Simulation summary

Q: What does GGA-PBEsol give for cubic perovskite Br3CaCs (space group #221) (remark: doubtful)?
A: The hole eff. mass (directional harmonic avg.) is 1.279 m_e.

Q: What does PBEsol+D3(BJ) give for Ga2O4Zn spinel?
A: The calculated Eg^dir is 2.777 eV.

Task: estimate the r²SCAN result for Ge2Sb2Se2Te3 (space group #8) (uniaxial strain ε = +1.5% along [100]).
Answer: mean atomic volume 30.8 A^3/atom

Task: estimate the GGA-PBEsol result for GeSi5 (space group P2/m) (at 1 GPa) (remark: doubtful).
Answer: CBM effective mass 0.26 m_e

Q: What does PBE+D3(BJ) give for Li2TiWF12 (space group R-3m)?
A: The mean atomic volume is 15.9 A^3/atom.

Task: estimate the GGA-PBEsol result for In5Zn (space group #155) ((0001)-plane biaxial strain: +1%).
Answer: mean density of states in a window of roughly ±0.2 eV centred on EF 0.455 states/eV per atom and mean in-plane stress σ∥ (positive = tensile) 0.743 GPa

Q: What does GGA-PBE give for AlNi3Zn2 (space group #123) (uniaxial strain ε = -2.4% along [110])?
A: The unit-cell parameter a is 2.731 angstrom, the c lattice constant is 9.728 angstrom, the mass density is 7.642 g/cm³, the mean nearest-neighbor separation is 2.495 angstrom, the shortest center-to-vertex distance in the Al coordination polyhedron is 2.471 angstrom and the largest Al–ligand distance in the first coordination shell is 2.731 angstrom.

Task: estimate the MS2 result for N2VZr (space group #123).
Answer: mean density of states in a window of roughly ±0.2 eV centred on EF 0.279 states/eV per atom, average Fermi velocity 5.869 10⁵ m/s, spin polarization near the Fermi level 20.39 % and largest on-site spin moment 1.806 μ_B

Task: estimate the r²SCAN result for Co7Fe8Pt (space group #123).
Answer: mean density of states in a window of roughly ±0.4 eV centred on EF 0.463 states/eV per atom, spin polarization near the Fermi level -43.41 % and largest on-site spin moment 3.172 μ_B

Q: What does MS2 give for LaSr (space group #166) (remark: doubtful: it includes the strain energy of another functional's geometry)?
A: The enthalpy of formation is 0.20 eV/atom.

Task: estimate the r²SCAN result for brannerite-type ZnV2O6 (space group C2/m) (-1.6% biaxial strain in the (001) plane).
Answer: calculated Eg^dir 2.590 eV
Experimentally, unstrained ZnV2O6 (C2/m) has a smallest direct gap of 2.6 eV (powder, diffuse reflectance).

Task: estimate the GGA-PBE result for CNTaV (space group #25) (uniaxial strain ε = -0.75% along [100]).
Answer: mean density of states in a window of roughly ±0.2 eV centred on EF 0.674 states/eV per atom, strain energy per atom 1.329 meV/atom and longitudinal stress in uniaxial tension (+) or compression (−) -5.536 GPa

Q: What does vdW-DF-cx give for AuScZn2 (space group Fm-3m)?
A: The mean density of states in a window of roughly ±0.2 eV centred on EF is 0.311 states/eV per atom, the average Fermi velocity is 6.563 10⁵ m/s, the VRH shear modulus G is 43.35 GPa, the VRH Young's modulus is 115.4 GPa, the elastic tensor component C11 is 136.7 GPa and the elastic tensor component C12 is 102.5 GPa.

Task: estimate the DFT-LDA result for PbSnSeTe (space group P4/mmm).
Answer: mean atomic volume 29.2 A^3/atom

Task: estimate the r²SCAN result for B2 W0.5Mo0.5.
Answer: mean atomic volume 15.8 A^3/atom

Task: estimate the SCAN result for CoLi2O4Rh (space group #12) (remark: doubtful: it includes the strain energy of another functional's geometry).
Answer: enthalpy of formation -1.71 eV/atom

Q: What does r²SCAN give for proustite Ag3AsS3 ((0001)-plane biaxial strain: -3.6%)?
A: The unit-cell parameter a is 10.33 angstrom, the c lattice constant is 9.769 angstrom, the mass density is 5.459 g/cm³, the mean nearest-neighbor separation is 2.341 angstrom, the shortest center-to-vertex distance in the Ag coordination polyhedron is 2.425 angstrom and the largest Ag–ligand distance in the first coordination shell is 2.433 angstrom.
In the lab, unstrained Ag3AsS3 (proustite, R3c) shows a = 10.816, c = 8.695 Å (299 K, X-ray diffraction) and a density of 5.55 g/cm³ (specific gravity).

Task: estimate the r²SCAN result for beta-MgPd3 (space group #221).
Answer: mean density of states in a window of roughly ±0.2 eV centred on EF 0.912 states/eV per atom

Task: estimate the PET-OMat-S (machine-learned potential) result for ordered Cd0.4Hg0.6Se0.4Te0.6 (space group #44) ((001)-plane biaxial strain: +3%).
Answer: strain energy per atom 6.429 meV/atom and mean in-plane stress σ∥ (positive = tensile) 0.977 GPa

Q: What does GGA-PBE give for Al5PAs4 (space group R3m) (remark: doubtful: it includes the strain energy of another functional's geometry)?
A: The enthalpy of formation is -0.50 eV/atom.

Task: estimate the GGA-PBEsol result for AgCoNi (space group #156) (uniaxial strain ε = -0.75% along [0001]) (remark: doubtful).
Answer: unit-cell parameter a 2.630 angstrom, c lattice constant 6.329 angstrom, mass density 9.880 g/cm³, mean nearest-neighbor separation 2.464 angstrom, shortest center-to-vertex distance in the Ag coordination polyhedron 2.630 angstrom and largest Ag–ligand distance in the first coordination shell 2.724 angstrom

Task: estimate the HSE result for Li2La2Ti3O10 (space group I4/mmm).
Answer: calculated Eg^dir 3.747 eV
Measurements on Li2La2Ti3O10 (I4/mmm) find a band gap of 3.64 eV (powder).

Q: What does MACE-MPA-0 (machine-learned potential) give for a sheet of ordered Sn0.5Ge0.5O2?
A: The enthalpy of formation is -1.62 eV/atom.

Q: What does SevenNet-l3i5 (machine-learned potential) give for NiPt (space group #221) (remark: doubtful: the cell is unstable against strain in DFT)?
A: The elastic tensor component C11 is 160.6 GPa, the elastic tensor component C12 is 215.4 GPa and the elastic tensor component C44 is 133.1 GPa.

Q: What does GGA-PBEsol give for Ta (space group #229) ((001)-plane biaxial strain: +0.5%)?
A: The mass density is 16.92 g/cm³, the mean nearest-neighbor separation is 2.847 angstrom, the shortest center-to-vertex distance in the Ta coordination polyhedron is 2.847 angstrom, the largest Ta–ligand distance in the first coordination shell is 2.847 angstrom and the εzz (z normal to the (001) plane) is -0.647 %.
Measurements on unstrained Ta (Im-3m) find a density of 16.654 g/cm³ (at STP).

Task: estimate the GGA-PBEsol result for CaCdZnSe3 (space group P3m1).
Answer: CBM effective mass 0.11 m_e

Task: estimate the r²SCAN result for CoIrMo (space group #74).
Answer: magnetic moment 0.55 μ_B/atom

Task: estimate the PBE+D3(BJ) result for HfPtSe4 (space group #10) ((100)-plane biaxial strain: +1%).
Answer: unit-cell parameter a 5.839 angstrom, b 3.778 angstrom, c lattice constant 6.162 angstrom, mass density 8.428 g/cm³, mean nearest-neighbor separation 2.578 angstrom and shortest center-to-vertex distance in the Se coordination polyhedron 2.550 angstrom

Task: estimate the DFT-LDA result for AlSnZn6 (space group #166).
Answer: mean density of states in a window of roughly ±0.2 eV centred on EF 0.364 states/eV per atom

Task: estimate the GGA-PBEsol result for ordered Ba0.5Ca0.5HfO3 (space group #6) (remark: without LO-TO splitting).
Answer: ω_max(Γ) 807 cm-1

Task: estimate the GGA-PBEsol result for GaAl5P6 (space group P3m1).
Answer: mass density 2.647 g/cm³, mean nearest-neighbor separation 2.364 angstrom, unit-cell parameter a 3.857 angstrom, c lattice constant 19.02 angstrom and mean distance d_avg of the 4 nearest atoms from the P site 2.367 angstrom

Q: What does SevenNet-l3i5 (machine-learned potential) give for CoNiSi4 (space group C2/m) (-1.6% biaxial strain in the (001) plane)?
A: The strain energy per atom is 3.009 meV/atom and the mean in-plane stress σ∥ (positive = tensile) is -2.285 GPa.